BEEF-vdW run on Y₄Sb₃Se (space group Pmm2, #25) finished: calculated energy gap = 0.00 eV
HSEsol run on YCr₂AlO₆ (space group R3, #146), 50% unlike-species pairs, R3 ordering (remark: not the ground state) finished: calculated energy gap = 4.31 eV
HISS run on Ta₂TiMoSi₄ (space group Pmm2, #25) finished: calculated energy gap = 0.00 eV
DFT-HSE06 run on Cu₂O (space group Fd-3m, #227) finished: calculated energy gap = 2.61 eV [experiment: Cu2O (Pn-3m): band gap 2.1 eV (direct)]
DFT-HSE06 run on Cr₃Ge₅Se₂Te₆ (space group Cm, #8) finished: calculated energy gap = 0.00 eV
PBEsol+DMFT run on IrCo₅Ni (space group Cmcm, #63) finished: calculated energy gap = 0.00 eV
r²SCAN+D3(BJ) run on ordered GaTe₀.₅Se₀.₅ (space group P-3m1, #164), under an applied pressure of 8 GPa finished: calculated energy gap = 0.41 eV [experiment: GaTe0.5Se0.5 (alloy, monoclinic, C2/m): band gap 1.8 eV (nanostructure, photoluminescence)]
DFT-HSE06 run on Sc5MnPd4 (space group P4/mmm), spins alternating (001) planes finished: calculated energy gap = 0.00 eV
DFT-PBEsol run on La6Sn3O2 (space group I4/mmm), +2.4% biaxial strain in the (001) plane finished: calculated energy gap = 0.00 eV
evGW0@r²SCAN run on Sc₂In₂N₃F₃ (space group C2, #5) finished: calculated energy gap = 3.09 eV
CAM-B3LYP run on Cs2Pb2STe2 (space group C2/m) finished: calculated energy gap = 3.55 eV
r²SCAN+D3(BJ) run on C₄H₈I₄Sn (space group P-42₁c, #114) finished: calculated energy gap = 3.33 eV